Computed values

SrCaO4 in C2/m / HSE06 / calculated energy gap: 4.32 eV
Ba2ScO3Cl in P4/nmm / HSE06 / calculated energy gap: 4.95 eV
Cs2K2ZnP2 in R-3m, +1.5% biaxial strain in the (11-20) plane, other dimensions held / HSEsol / calculated energy gap: 1.43 eV
Rb2HOBr in P21/m, +0.5% uniaxial strain along [001] / DSH / calculated energy gap: 7.55 eV
TiPdS2 in R-3m / HSE06 / calculated energy gap: 0.00 eV
ordered In0.75Al0.25P in P-4m2 / r²SCAN+D4+SOC / calculated energy gap: 1.60 eV; vs measured: In0.75Al0.25P (alloy, P63mc): band gap = 2.05 eV (nanostructure, 300 K, cathodoluminescence)
ScAgZnAl in F-43m, +1% biaxial strain in the (001) plane / HSE06 / calculated energy gap: 0.00 eV
Na2CaSnSTe3 in Cm, +1% biaxial strain in the (100) plane / B3LYP / calculated energy gap: 2.16 eV